First-principles data

Calculations on ZnTlAlSe₃Te in P1, No. 1 ((001) plane strained biaxially by -1.5%, remaining dimensions unchanged) with PBEsol yield a lowest optical phonon at the zone centre (negative if imaginary) of 53.27 cm⁻¹. With mBJ, we obtain for barium selenide (BaSe₃) in P-42₁m, No. 113 (+3.6% [100] uniaxial strain) a calculated smallest direct gap of 1.521 eV. In the lab, unstrained BaSe3 (P-421m) shows a smallest direct gap of 1.7 eV (powder, optical absorption edge).